First-principles data

## SbSeI in Pnma
HSEsol results
theoretical band gap E_g: 1.96 eV
measured: optical gap 1.7 eV (from a Tauc plot for direct transitions, at an unstated temperature, by diffuse reflectance, on a powder)

## Ge3Sc5 in P63/mcm
PBE results
E_f: -0.85 eV per atom

## rock-salt SSr
r2SCAN+rVV10 results
remark: without LO-TO splitting
top zone-centre optical mode: 191 cm^-1
measured: zone-centre TO phonon 185 cm⁻¹

## beta-AuTi3
SCAN results
a-axis lattice constant: 5.052 Å
measured: a = 5.094 Å (A15)